Calculated properties

Q: What does GGA-PBEsol give for Mg2Cd2S3Se (#35)?
A: The static dielectric constant is 8.2.

Task: estimate the GGA-PBEsol result for BaPbHgO2Br2 (#8).
Answer: static dielectric constant 15.8

Task: estimate the GGA-PBEsol result for Ba2LaSbO6 (R-3).
Answer: static dielectric constant 23.7
Experiment gives it a static permittivity of 15.8 (polycrystal, resonant modes of a filled microwave cavity).

Q: What does GGA-PBEsol give for CaSbAsO6 (P312)?
A: The static dielectric constant is 10.0.